When Al2InGa3As6 (P31m) (-0.8% biaxial strain in the (0001) plane) is calculated with GGA-PBEsol, the strain normal to the (0001) plane is 0.362 %. We ran MACE-MPA-0 (machine-learned potential) on CoAsO3 (R3c, No. 161) (+3% biaxial strain parallel to (0001), zero out-of-plane strain) (remark: doubtful: it relaxed to a cell whose proportions differ from the given one's by over 8%) and found that its energy relative to the unstrained cell is 14.59 meV/atom and its mean in-plane stress, positive in tension is 5.510 GPa. When Na5Sb5P6H2 (Cm, No. 8) is calculated with PET-OMat-S (machine-learned potential), the formation energy is -0.07 eV/atom. We ran LDA on a sheet of SnGeSb4Te8 (under an in-plane biaxial strain of +1%) and found that its hole mass (harmonic mean over directions) is 0.350 m_e, its energy relative to the unstrained cell is 1.604 meV/atom and its mean in-plane stress, positive in tension is 1.123 N/m. We ran r²SCAN on B2 SnSb (remark: doubtful) and found that its mean Fermi velocity is 12.34 10⁵ m/s. We ran LDA on a sheet of TiVSe2Te2 (under an in-plane biaxial strain of -1%) and found that its net magnetic moment is 0.13 μB/atom. When AgHF2 (R-3m, No. 166) is calculated with HSE06@PBE, the calculated smallest direct gap is 3.538 eV. When ordered Sc0.75Al0.25N (C2/m, No. 12) is calculated with GGA-PBEsol, the lowest optical phonon at the zone centre (negative if imaginary) is 200.3 cm⁻¹. We ran HSE on CaPdCl6 (R-3, No. 148) and found that its calculated smallest direct gap is 2.375 eV. When Ga2Al2PAs3 (Amm2, No. 38) is calculated with GGA-PBEsol (remark: without LO-TO splitting), the highest zone-center phonon frequency is 408 cm-1. When PtCoNi2Si8 (P4mm, No. 99) is calculated with r²SCAN, the density of states within about 0.4 eV of the Fermi level is 0.178 states/eV per atom. Experiment gives Cd2SnO4 (Pbam) a volume of 12.51 Å³/atom (diffraction). When spinel Cd2SnO4 is calculated with GGA-PBE, the volume is 14.5 Å³/atom. When RhCu (P-6m2) is calculated with LDA, the formation energy is 0.12 eV/atom. We ran PET-OMat-S (machine-learned potential) on NbNiAl2 (I-4m2) (remark: without LO-TO splitting) and found that its highest zone-center phonon frequency is 365 cm-1. We ran HSE on Ga2ScIn3N6 (C2) and found that its calculated band gap is 1.95 eV. When SrPbTi2O6 (Pmm2, No. 25) (+1.5% [001]/[100] shear strain) is calculated with GGA-PBEsol (remark: doubtful), the mean electron effective mass is 0.68 m_e.